First-principles data

According to PET-OMat-S (machine-learned potential), CdS4Se4Zn7 (space group P3m1, no. 156) (remark: without LO-TO splitting) has a highest zone-center phonon of 315 cm⁻¹.
At the DFT-PBEsol level, CoPd3 (space group P4/mmm, no. 123) (remark: without LO-TO splitting) shows a highest zone-center phonon of 253 cm⁻¹.
At the DFT (r2SCAN) level, wurtzite InSb (space group P63mc, no. 186) (+4.5% shear, axes [0001] and [1-100]) (remark: doubtful: differences from other cells or methods may come from unequal k-meshes, smearings or other settings; without LO-TO splitting) shows a highest zone-center phonon of 176 cm⁻¹. In experiments on unstrained InSb (zincblende, F-43m), the highest zone-centre phonon is 179.6 cm⁻¹ (300 K, polarized micro-Raman).
According to PET-OMAD-S (machine-learned potential), Sn4SSe3 (space group R-3m) (remark: without LO-TO splitting) has a highest zone-center phonon of 194 cm⁻¹.